Q: What does DFT-r2SCAN give for Ta_Hf (site 2 of 2) in hafnium gallium tin nitride Hf4GaSnN2 in P-6m2, No. 187 (1 in 16)?
A: The ΔE_sub is 1.14 eV.

Task: estimate the DSH result for Gd substituting for Lu in FrLuS2 in P63/mmc (1 in 8).
Answer: theoretical largest spacing between adjacent energy levels near the Fermi level 3.512 eV, theoretical energy gap between occupied and unoccupied states 3.512 eV, total spin moment per cell 7 μB and maximum local spin moment 7.055 μB

Q: What does PET-OMAD-S (machine-learned potential) give for Bi_Te in Ag5PO4Te in P4/nmm, No. 129 (1 in 4)?
A: The ΔE_sub is 0.66 eV.

Task: estimate the DFT (LDA) result for intermetallic Ta4VNi in Amm2, No. 38 (remark: doubtful: it includes the strain energy of another functional's geometry).
Answer: ΔE_mix vs. Cmmm V5Ni and Cmmm Ta5Ni 7.922 meV/atom

Q: What does TM give for V_Sr[0] in strontium molybdenum aluminum oxide Sr2MoAlO6 in Fm-3m, No. 225 (40-atom cell, from the pure elements) (remark: doubtful: it includes the strain energy of another functional's geometry)?
A: The ΔE_f is 4.64 eV.

Task: estimate the DFT-r2SCAN result for the (110) surface of CrNi5Zn4 in P4/mmm (7.3 Å film).
Answer: average nearest-neighbor distance 2.419 Å, film thickness measured between the outermost atomic centers 5.816 Å and closest atom–atom distance 2.309 Å

Task: estimate the PET-OMAD-S (machine-learned potential) result for intermetallic Pd2In in Pnma, No. 62.
Answer: heat of formation -0.53 eV per atom
Experiment gives it a formation enthalpy of -181.2 kJ/mol (powder, 320 K, liquid-tin solution calorimetry).

Q: What does DFT-r2SCAN give for a (010)-oriented intermetallic VCr surface in Cmmm, No. 65 (8.3 Å film)?
A: The work function φ is 4.97 eV.